Simulation summary

| Compound | Space group | Method | Mean atomic volume [Å³ per atom] | experimental value |
|---|---|---|---|---|
| Li2BeCl4 | I-42m | r²SCANh | 22 | - |
| monoclinic Sr₁₃Ni₈O₁₆(PO₄)₈ | C2/m, No. 12 | r²SCAN+U | 13 | - |
| tetragonal sodium tetrathioantimonate | - | DFT-PBE | 24 | volume 23.39 Å³/atom (diffraction) |
| LaMn4Th3N8 | P4/mmm | DFT-r2SCAN | 13 | - |